Simulation summary

r2SCAN meta-GGA gives ZrGeSiN4 (space group Imma) (+1% biaxial strain in the (001) plane) a mean electron effective mass of 0.40 electron masses.
HSE06 hybrid DFT gives GaN4 (gallium nitride) (space group C2/m) a density of states within about 0.2 eV of the Fermi level of 0.252 states/eV per atom, a shear modulus (Hill average) of 61.97 GPa, a Young's modulus (Hill average) of 162.8 GPa, a Poisson's ratio (Hill average) of 0.313, a longitudinal speed of sound in a polycrystal of 7.190 km/s and a transverse speed of sound in a polycrystal of 3.749 km/s.
r2SCAN meta-GGA gives intermetallic Y3Co2Sn3 (space group C2/m) (under biaxial strain of -2.25% in the (001) plane, other dimensions fixed) a density of states within about 0.2 eV of the Fermi level of 0.599 states/eV per atom, an energy relative to the unstrained cell of 15.70 meV/atom and a mean in-plane stress, positive in tension of -5.191 GPa.
rev-vdW-DF2 predicts that N2O (space group Pnma) (at 8 GPa) (remark: doubtful) has a hole mass (harmonic mean over directions) of 2.595 m_e.
r²SCAN+D3(BJ)-ATM predicts that C22H17N (space group C2) (at 1 GPa) has a volume of 8.8 Å³ per atom. As measured, C22H17N (C2) at ambient pressure has a volume of 9.67 Å³/atom (133 K, diffraction).
rVV10 predicts that C12H4F4Cl2O2 (space group P-1) (at 1 GPa) (remark: without LO-TO splitting) has a highest zone-center phonon frequency of 3134 cm⁻¹.
GGA-PBEsol gives NaInBi (space group P1) a volume of 31.6 Å³ per atom.
r2SCAN meta-GGA predicts that CsNaI2O6 (space group Pm) has a hole mass (harmonic mean over directions) of 0.994 m_e and a median energy of the optical transitions of 8.004 eV.
B3LYP predicts that Mg2Ta2O7 (magnesium tantalum oxide) (space group C2/m) (fixed Mg2V2O7 cell) has a calculated band gap of 5.25 eV.
PET-OMat-S (machine-learned potential) predicts that intermetallic La3PdGa5 (space group P-62m) (remark: without LO-TO splitting) has a highest zone-center phonon frequency of 155 cm⁻¹.
HSE06+D3 gives C34H16 (space group P21/c) a calculated smallest direct gap of 2.043 eV.
GGA-PBEsol predicts that ordered Cd0.4Zn0.6S0.4Te0.6 (space group R3m) (-2% biaxial strain parallel to (0001)) has a volume of 26.0 Å³ per atom.
r²SCAN+D3(BJ) predicts that Hf2Ta2S5Se3 (space group P3m1) (at 1.5 GPa) has a density of states within about 0.4 eV of the Fermi level of 0.326 states/eV per atom.
WC gives SrMgO4 (strontium magnesium oxide) (space group C2) (+1% biaxial strain parallel to (100)) a mean electron effective mass of 1.35 electron masses.
r2SCAN meta-GGA predicts that Sr2AlTaO6 (strontium aluminum tantalate) (space group P4/mmm) (67% unlike-species pairs, P4/mmm ordering) has a median energy of the optical transitions of 9.389 eV and an energy relative to the Fm-3m order of 50.28 meV/atom.
GGA-PBEsol gives intermetallic CoPt4Ni2Cu (space group P4mm) a bulk modulus of 246 GPa.